Simulation summary

rhombohedral Pb3Ag2Se4 (space group #166)
functional: r2SCAN+rVV10
formation energy per atom: -0.47 eV per atom

monoclinic Mg2B3H13 (space group #9)
functional: a learned potential, harmonic, on a structure that the potential relaxed and DFT didn't
MLIP-predicted lowest ω_opt(Γ) (< 0 if imaginary): 36 cm⁻¹
MLIP highest zone-center phonon frequency without the non-analytical correction: 2485 cm⁻¹
lowest phonon frequency at cell-doubling wavevectors from a machine-learning potential (negative if imaginary): 23 cm⁻¹
upper limit of the phonon spectrum predicted by an ML potential: 2490 cm⁻¹
average vibrational frequency calculated with a machine-learned force field: 1080 cm⁻¹
upper-to-lower edge frequency ratio of the lowest phonon band gap (machine-learning potential, 1 if no gap): 1.26

rhombohedral AlGaGe2Te2 (space group #160)
functional: DFT (r2SCAN)
mass density: 4.76 g/cm3
energy above the convex hull of competing phases: 0 meV atom⁻¹
energy of cohesion: 3.45 eV per atom

monoclinic MoWI2Br4 (space group #12)
functional: r2SCAN+U
volume per atom: 35.8 Å3/atom

cubic BPO4 (boron orthophosphate) (space group #220)
functional: DFT (r2SCAN)
mass density: 2.65 g/cm3
energy above the convex hull of competing phases: 50 meV atom⁻¹
energy of cohesion: 5.92 eV per atom
measured: BPO4 (tetragonal, I-4): density = 2.807 g/cm³ (X-ray density, hydrothermally grown)

tetragonal MnKSe2 (space group #119)
functional: DFT-PBE
net magnetic moment μ: 1.00 Bohr magnetons per atom

KAuTe (space group Pmma)
functional: hybrid DFT (HSE06)
computed band gap E_g: 2.13 eV

tetragonal VCuYO5 (space group #99)
functional: a learned potential, on a structure that the potential relaxed and DFT didn't
volume after relaxation with a machine-learning interatomic potential instead of DFT: 13.22 Å3/atom
ΔE_f with both energy and relaxation from an ML potential instead of DFT: -2.379 eV per atom
ML-potential decomposition energy (negative if stable, structure relaxed by the potential and not by DFT): 239 meV atom⁻¹

orthorhombic GaOBr (gallium oxide bromide) (space group #29)
functional: r2SCAN+rVV10
mass density: 4.35 g/cm3
energy above the convex hull of competing phases: 5 meV atom⁻¹
energy of cohesion: 4.05 eV per atom

tetragonal Li4GeS4 (lithium orthothiogermanate) (space group #82)
functional: DFT (r2SCAN)
volume per atom: 20.2 Å3/atom
measured: Li4GeS4 (Pnma): volume = 18.59 Å³/atom (diffraction)

rhombohedral BiEuBa2O6 (space group #148)
functional: the free ion's multiplets
free-ion μ_eff of the f ion at 300 K: 3.1 μ_B

Cu2MoSe4 (space group I-42m)
functional: r2SCAN+rVV10, harmonic
softest optical mode frequency at the Γ point (r2SCAN, negative for an unstable mode): 78 cm⁻¹
highest zone-centre mode frequency from r²SCAN, neglecting LO–TO splitting: 337 cm⁻¹
min. cell-doubling phonon freq. (r2SCAN, imaginary as negative): 31 cm⁻¹
most negative vibrational frequency with the r2SCAN meta-GGA (0 if all frequencies are real): 0 cm⁻¹
upper limit of the r2SCAN phonon spectrum: 343 cm⁻¹
r²SCAN mean phonon frequency: 168 cm⁻¹

tetragonal europium(II) titanate
functional: DFT-PBE
mass density: 6.85 g/cm3
energy above the convex hull of competing phases: -36 meV atom⁻¹
energy of cohesion: 6.47 eV per atom
total DOS at the Fermi energy: 0.53 per eV per atom
measured: EuTiO3 (perovskite type, Pm-3m): density = 6.952 g/cm³ (X-ray cell volume)

trigonal Ti2O (dititanium monoxide) (space group #162)
functional: DFT (r2SCAN)
mass density: 5.12 g/cm3
energy above the convex hull of competing phases: -31 meV atom⁻¹
energy of cohesion: 6.05 eV per atom
total DOS at the Fermi energy: 0.39 per eV per atom
measured: Ti2O (hexagonal, P-3m1): density = 5 g/cm³ (X-ray density)

MgBeI4 (space group I-42m)
functional: hybrid DFT (HSE06)
computed band gap E_g: 4.30 eV

orthorhombic In2LiSbO6 (space group #31)
functional: DFT (r2SCAN)
mass density: 6.18 g/cm3
energy above the convex hull of competing phases: -13 meV atom⁻¹
energy of cohesion: 4.46 eV per atom

tetragonal Zn2Ru2Er5 (space group #139)
functional: DFT (r2SCAN)
remark: 4f moments left out; the magnetic order is undecided
maximum atomic magnetic moment μ_max: 0.09 μ_B
magnetisation μ_0M: 0.03 T
modulus of the electron spin polarization P(E_F): 1 %
energy gain of the FM state over the most stable alternative spin configuration: 4 meV per magnetic atom

tetragonal BeZnSe2 (space group #122)
functional: r2SCAN with spin-orbit coupling
energy separation between the valence-band maximum and the split-off band in r2SCAN: 0.400 eV
VB-edge spin splitting Δ_v from r2SCAN: 1 meV
α_R (VBM, r2SCAN): 0.07 eV Å
proportion of spin along one axis at the top of the valence band (r2SCAN meta-GGA): 50 %
overall uniaxial spin fraction at the valence band maximum in r²SCAN: 50 %

Ti2SnB (space group R3m)
functional: DFT (r2SCAN)
formation energy per atom: -0.52 eV per atom

CaRuP (space group P4/nmm)
functional: DFT (r2SCAN)
bulk elastic modulus: 42 GPa

cubic AlGa2NaF6 (space group #225)
functional: DFT (r2SCAN)
volume per atom: 13.3 Å3/atom

tetragonal Ir5Co2Fe (space group #139)
functional: DFT (r2SCAN)
maximum atomic magnetic moment μ_max: 3.24 μ_B
magnetisation μ_0M: 0.00 T
modulus of the electron spin polarization P(E_F): 0.0 %
energy gain of the FM state over the most stable alternative spin configuration: -116 meV per magnetic atom

orthorhombic In2Y (space group #74)
functional: DFT (r2SCAN)
mass density: 6.88 g/cm3
energy above the convex hull of competing phases: 30 meV atom⁻¹
energy of cohesion: 3.53 eV per atom
total DOS at the Fermi energy: 0.58 per eV per atom

tetragonal U3ThN4 (space group #123)
functional: DFT (r2SCAN)
volume per atom: 15.5 Å3/atom

distorted rutile CrF2 (space group P21/c)
functional: DFT-PBE
maximum atomic magnetic moment μ_max: 3.00 μ_B
magnetisation μ_0M: 0.00 T
energy gain of the FM state over the most stable alternative spin configuration: -5.7 meV per magnetic atom
measured: ordered moment = 4 μB (distorted rutile, for Cr)

SiPN3 (space group Cc)
functional: DFT (r2SCAN)
formation energy per atom: -0.81 eV per atom

rutile germanium(IV) oxide
functional: DD-RSH-CAM with spin-orbit coupling
computed band gap E_g: 5.24 eV
measured: band gap = 4.6 eV (rutile, single crystal, spectroscopic ellipsometry)

triclinic NiTiO3 (nickel titanium trioxide) (space group #1)
functional: r2SCAN+U
net magnetic moment μ: 0.00 Bohr magnetons per atom
measured: NiTiO3 (R-3): saturation moment per atom = 0.446 μB (in a saturating field, 1.5 K, pulsed-field magnetisation)

tetragonal PdRb2I5Br (space group #107)
functional: r2SCAN+rVV10
mass density: 4.94 g/cm3
energy above the convex hull of competing phases: 11 meV atom⁻¹
energy of cohesion: 2.57 eV per atom

CoICl (space group Pna21)
functional: r2SCAN+U
formation energy per atom: -0.66 eV per atom

rhombohedral Mo3VO6 (space group #146)
functional: r2SCAN+U
mass density: 6.25 g/cm3
energy above the convex hull of competing phases: 11 meV atom⁻¹

tetragonal SnCdTl2Se4 (space group #121)
functional: r2SCAN+rVV10
computed band gap volume deformation potential: 2.81 eV
bandgap shift per unit pressure: -90.8 meV per GPa
computed volume deformation potential of the minimum direct band gap: 2.81 eV